Simulation summary

vdW-DF-C09 run on Ga3P2As (Cm), substitutional mercury on the gallium site (site 6 of 6), 16.7% Hg finished: theoretical max. energy gap near E_F = 0.413 eV, theoretical energy gap between occupied and unoccupied states = 0.000 eV
HSE06 run on lead-tin yellow type I (Pb2SnO4) (P42/mbc), substitutional bismuth on the tin site, 1 in 4 finished: theoretical max. energy gap near E_F = 1.917 eV, theoretical energy gap between occupied and unoccupied states = 0.000 eV
HSEsol run on ZrSnSe4 (P-3m1), neutral selenium vacancy (next to 3 Sn), 24-atom cell finished: theoretical max. energy gap near E_F = 0.568 eV, theoretical energy gap between occupied and unoccupied states = 0.568 eV
HSE06@PBE run on MgZn7O8 (Pm), neutral O vacancy (site 3 of 8), 32-atom cell finished: theoretical max. energy gap near E_F = 2.507 eV, theoretical energy gap between occupied and unoccupied states = 2.507 eV
HSE06@PBE run on In3Al2PAs4 (Cm) finished: theoretical max. energy gap near E_F = 1.182 eV, theoretical energy gap between occupied and unoccupied states = 1.182 eV
r2SCAN run on B2Te5 (I4/m), substitutional zinc on the boron site, 1 in 8 finished: theoretical max. energy gap near E_F = 1.027 eV, theoretical energy gap between occupied and unoccupied states = 0.000 eV
r2SCAN run on WMoS4 (P-6m2), neutral sulfur vacancy (next to 3 W), 24-atom cell finished: theoretical max. energy gap near E_F = 0.459 eV, theoretical energy gap between occupied and unoccupied states = 0.459 eV; vs experiment: undoped WMoS4 (alloy, P63/mmc): band gap 1.4 eV (photoluminescence at ambient conditions)
HSE06 run on Cd2ZnSe2Te (Cm), neutral cadmium vacancy (site 4 of 4), 36-atom cell finished: theoretical max. energy gap near E_F = 1.294 eV, theoretical energy gap between occupied and unoccupied states = 0.196 eV, largest single-site spin moment (m_max) = 0.246 Bohr magnetons